Calculated properties

Crystal  Space group  System  Method  Remark  Result  measured
Cr2Mo4WTiC8  Fmm2  -  mBEEF  doubtful: it includes the strain energy of another functional's geometry  mixing energy relative to WMo2CrC4 and TiMo2CrC4 in the Pmm2 structure 8.187 meV/atom  -
ZnPt6W  P4/mmm  neutral vacancy on the Zn sublattice, 32-atom cell, μ_i = μ_i(pure element)  DFT (r2SCAN)  -  defect formation energy 1.78 eV  -
TiCo2NiSi2  Pmn21  (100) surface, 3.6 Å film  hybrid DFT (HSE06)  -  theoretical smallest valence-to-conduction band gap at the same k-point 0.406 eV  -
YBiO2I2  P4mm  -  r2SCAN+rVV10  doubtful: it includes the strain energy of another functional's geometry  enthalpy of formation -2.23 eV/atom  -
Al5Ni  P-3m1  (10-10) surface plane, d_slab = 7.3 Å  MEAM (force field)  -  E_surf 0.95 J/m²  -
AgPd2V  P4/mmm  -  DFT (PBEsol)  -  density of electronic states g(E) within roughly 0.4 eV on either side of the Fermi level 0.855 states/eV per atom  -
ZnCa3Sr  Cm  (010) surface plane, d_slab = 6.2 Å  HSE12s  -  density of electronic states g(E) within roughly 0.2 eV on either side of the Fermi level 1.031 states/eV per atom  -
HfIrAl2  Cmcm  (010) surface, 14.3 Å film  r2SCAN+SOC  -  theoretical energy band gap 0.00 eV  -
Sn3GeSi2  Cm  (010) surface plane, slab thickness 4.2 Å, H-passivated  DFT (r2SCAN)  -  theoretical smallest valence-to-conduction band gap at the same k-point 2.087 eV  -
Ca2VN3  Cmc21  neutral V interstitial, 36-atom cell  DFT (r2SCAN)  -  net spin magnetic moment per cell 1 μ_B; largest local spin magnetic moment μ_spin 0.424 μ_B  -
copper metasilicate (CuSiO3)  Pmma  Sc atom occupying a Cu lattice site, 25% Sc substitution  DD-RSH-CAM  not the ground state; doubtful  theoretical widest DOS gap near the Fermi level E_F 3.865 eV  undoped CuSiO3 (dehydrated dioptase, R-3): band gap 3.52 eV (powder, 300 K, UV-VIS reflectance)
AuCo2Sc4  R-3m  (0001) surface plane, d_slab = 7.1 Å  PBEsol+DMFT  -  maximum long-time d-shell magnetic moment in the paramagnetic phase 0.119 μ_B; max. instantaneous d moment 1.421 μ_B; QP mass enhancement 1.089  -
PtRaCl6  R-3m  -  mBEEF  -  enthalpy of formation -1.45 eV/atom  -
willemite-II Si3N4  I-43d  C substituting for N, 1 in 16  DFT (PBEsol)  -  net spin magnetic moment per cell 0.999 μ_B; largest local spin magnetic moment μ_spin 0.337 μ_B  -
Ni2ZrSi2  I4/mmm  Ti atom occupying a Zr lattice site, 1 in every 5 substituted  DFT (PBEsol)  -  density of electronic states g(E) within roughly 0.4 eV on either side of the Fermi level 0.635 states/eV per atom  -
RuTaSi  Pnma  -  r2SCAN+SOC  -  density of electronic states g(E) within roughly 0.4 eV on either side of the Fermi level 0.559 states/eV per atom  -
Ga8InZn6  R-3  (0001) surface plane, d_slab = 9.4 Å  DFT (PBEsol)  -  density of electronic states g(E) within roughly 0.2 eV on either side of the Fermi level 0.398 states/eV per atom  -
Cs2GeCl4Br2  I4/mmm  (101) surface, 11.9 Å film  hybrid DFT (HSE06)  -  avg. NN distance r_NN 2.652 Å; distance between the top and bottom atomic planes of the slab 9.195 Å; smallest interatomic separation 2.298 Å  -
AuMnLa2N  P4/mmm  -  DFT (PBEsol)  -  density of electronic states g(E) within roughly 0.4 eV on either side of the Fermi level 0.763 states/eV per atom; spin polarisation near the Fermi level -21.85 %; polycrystalline shear modulus in the Voigt-Reuss-Hill approximation 41.96 GPa; E_Hill 111.2 GPa; elastic modulus C11 177.7 GPa; elastic modulus C12 55.76 GPa  -
Zr6GaBi2  P-62m  neutral Zr-on-Bi antisite, 27-atom cell, from the pure elements  DFT (PBEsol)  -  defect formation energy 2.89 eV  -
CuCoRu  P-3m1  (10-10) surface plane, d_slab = 6.7 Å  DFT (r2SCAN)  doubtful  vacuum work function 4.51 eV  -
RhBr3  C2/m  sheet, 1 layer  DFT (r2SCAN)  -  theoretical energy band gap 1.84 eV  -
Cu4Pt  I4/mmm  (110) surface plane, d_slab = 5.8 Å  hybrid DFT (HSE06)  doubtful: it includes the strain energy of another functional's geometry  E_surf 1.58 J/m²  -
NiMn5S8  I-4m2  Co atom occupying a Mn lattice site (6-fold site), 1 in every 10 substituted  DFT (PBEsol)  -  density of electronic states g(E) within roughly 0.4 eV on either side of the Fermi level 0.515 states/eV per atom; spin polarisation near the Fermi level -34.87 %; net spin magnetic moment per cell 8.051 μ_B; largest local spin magnetic moment μ_spin 3.169 μ_B  -
GaNiFe2  I4/mmm  Hg atom occupying a Ga lattice site, 1 in every 9 substituted  DFT (r2SCAN)  -  density of electronic states g(E) within roughly 0.4 eV on either side of the Fermi level 0.730 states/eV per atom; spin polarisation near the Fermi level -56.52 %; net spin magnetic moment per cell 48.85 μ_B; largest local spin magnetic moment μ_spin 2.696 μ_B  -
Pd3V2  I4/mmm  (110) surface plane, d_slab = 5.7 Å  DFT (r2SCAN)  -  vacuum work function 4.58 eV  -
sodium hexachloropalladate(IV) (Na2PdCl6)  R-3  sheet, 1 layer thick  rVV10  -  enthalpy of formation -1.17 eV/atom  -
lithium tungstate(IV)  -  (001) surface plane, d_slab = 12.5 Å  DFT (LDA)  -  electron affinity χ 3.66 eV  -
Y4C5  Pbam  Hf substituting for Y (5-fold site), 1 in 16  DFT (PBEsol)  -  substitutional energy -0.61 eV  -
Ba2PtCuZn6  R-3m  -  DFT (r2SCAN)  -  density of electronic states g(E) within roughly 0.4 eV on either side of the Fermi level 0.482 states/eV per atom  -
In4CuAg2  C2/m  (001) surface plane, d_slab = 10.8 Å  DFT (r2SCAN)  doubtful  density of electronic states g(E) within roughly 0.2 eV on either side of the Fermi level 0.406 states/eV per atom  -
Sn2Zr3Sc  P-4m2  neutral interstitial C, 24 atoms per supercell  DFT (r2SCAN)  -  density of electronic states g(E) within roughly 0.4 eV on either side of the Fermi level 0.683 states/eV per atom  -